First-principles data

Eu3In2P4 (space group Pnnm) by DFT (r2SCAN) → lattice constant a 6.613 Å, lattice constant b 15.980 Å; vs lab value: a = 6.699, b = 16.097, c = 4.271 Å (90 K, diffraction, on the paper's own axes)
delafossite AgInO2 (space group R-3m) by DFT (LDA) → volume 14.1 Å³/atom; vs lab value: volume = 14.63 Å³/atom (diffraction)
α-Al2O3 (space group R-3c) by DFT (LDA) → volume 8.3 Å³/atom; vs lab value: volume = 8.47 Å³/atom (diffraction)
monoclinic K2Si2O5 (space group Cc) by r²SCAN0 → computed least direct gap 7.29 eV
half-Heusler TiCoSb by hybrid DFT (HSE06) → energy of formation -0.55 eV/atom
cubic Co2FeGa (space group Fm-3m) by HSEsol → energy of formation -0.28 eV/atom; vs lab value: formation enthalpy = -103 kJ/mol, or -0.267 eV per atom (give or take 0.027, at 298 K, by direct synthesis calorimetry)
SmBiW2O9 (space group Pnma) by SCAN → lattice constant a 32.333 Å, lattice constant b 5.647 Å, lattice constant c 4.010 Å; vs lab value: a = 32.38, b = 5.664, c = 3.996 Å (293 K, diffraction, on the paper's own axes)
tetragonal YbVO4 (space group I41/amd) by SCAN → spin moment of Yb 0.96 μB
Hf2InC MAX phase (space group P63/mmc) by revPBE → longitudinal speed of sound 4.70 km/s, transverse speed of sound 2.86 km/s, Debye temperature 357 K; vs lab value: Debye temperature = 330 K (211 MAX phase, calorimetric)
columbite NiNb2O6 by optB86b-vdW → energy of formation -2.39 eV/atom
tetragonal BaCuSF (space group P4/nmm) by HSE06+D3 → lattice constant a 4.044 Å, lattice constant c 8.909 Å; vs lab value: a = 4.123, c = 9.033 Å
C14 HfAl2 (space group P63/mmc) by vdW-DF3-opt2 → energy of formation -0.44 eV/atom
scheelite-type EuWO4 by revPBE+D3 (remark: D3 may have made this false) → net moment 1.17 μB/atom
monoclinic Nd2Ti2O7 (space group P21) by r²SCAN0 → energy of formation -3.69 eV/atom
zinc-blende AlP (space group F-43m) by DFT (LDA) → elastic constant C33 132 GPa, elastic constant C44 61.5 GPa, elastic constant C66 61.5 GPa
Heusler Pd2TiIn by PET-MAD (a learned potential that was trained on r²SCAN), at its own relaxed structure and not DFT's → volume 16.4 Å³/atom